Simulation summary

Cr3WTi2C6 in C2/m, No. 12 by DFT-PBEsol → formation energy -0.27 eV per atom
Ti2Nb2CrN5 in R-3m, No. 166, R-3m ordering, 14% unlike pairs by MACE-MPA-0 (machine-learned potential) → volume 9.9 Å³ per atom
MnTiCl6 in R-3, No. 148 by PBEsol+SOC → magnetic moment 0.62 μB per atom
BiGaTeO6 in P312 by DFT-HSE06 → computed smallest direct gap 3.829 eV, shear modulus (Hill average) 69.54 GPa, Young's modulus (Hill average) 181.1 GPa, elastic constant C11 281.2 GPa, elastic constant C12 130.8 GPa, elastic constant C13 98.04 GPa; vs experiment: band gap = 3.49 eV (298 K, UV-vis diffuse reflectance)
YSc2GaN4 in Cm by DFT-r2SCAN → density 5.297 g/cm³, mean distance to the nearest neighbour 2.165 Å, lattice constant a 10.55 Å, lattice constant b 3.196 Å, lattice constant c 5.718 Å, β of the conventional cell 97.89 °
BaZnCdGa2 in Imm2, No. 44 by DFT-r2SCAN → formation energy -0.38 eV per atom
C3HClTe3 in P21/c, No. 14, at a pressure of 2 GPa by r2SCAN+D3(BJ) → volume 20.6 Å³ per atom
TaTi5Pt2 in P-4m2, No. 115 by DFT-r2SCAN → density of states within about 0.2 eV of the Fermi level 0.927 states/eV per atom, shear modulus (Hill average) 79.36 GPa, Young's modulus (Hill average) 207.8 GPa, elastic constant C11 312.6 GPa, elastic constant C12 111.5 GPa, elastic constant C13 114.8 GPa
InSbTe2 in C2/m, No. 12, at a pressure of 4 GPa by DFT-HSE06 → computed band gap 0.00 eV
KNaPH in P3m1, No. 156, under uniaxial strain of -1.5% in the [11-20] direction by BEEF-vdW → volume 24.1 Å³ per atom
NaAgO2 in Cmcm, No. 63 by GW (G0W0 from HSE06) → computed band gap 2.98 eV
Ta2O5 in Pnma by DFT-r2SCAN (remark: doubtful: the result may have an error that comes from the set-up or the analysis) → mean distance from the Ta site to its first shell of neighbours 1.953 Å
VNi7 in Fm-3m, No. 225, biaxially strained by +2% in the (001) plane by PET-OMat-S (machine-learned potential) → volume 11.1 Å³ per atom
ScTiMn4 in F-43m, No. 216, up-up-down-down magnetic structure by DFT-r2SCAN → magnetic moment 0.00 μB per atom
Hf2Mn3Fe in R-3m, No. 166 by BEEF-vdW → magnetic moment 0.58 μB per atom
SnF4 in C2/c, at 1 GPa by rVV10 → volume 11.7 Å³ per atom; vs experiment: SnF4 (I4/mmm) at ambient pressure: volume = 13.01 Å³/atom (diffraction)